Computed values

Sb3B5N8 (space group P3m1) / PBE+D2 / theoretical band gap E$_g$: 0.00 eV
zincblende ZnSe (space group F$\bar{4}$3m, #216) / LDA (VWN) / theoretical band gap E$_g$: 1.07 eV; vs experiment: band gap 2.82 eV
Se (space group P3$_1$21, #152) / LDA / theoretical band gap E$_g$: 0.21 eV; vs experiment: band gap 1.8 eV (grey (trigonal))
Ni2GeO4 (space group Fd-3m), spins alternating (001) planes / GGA-PBEsol (remark: doubtful) / theoretical band gap E$_g$: 0.50 eV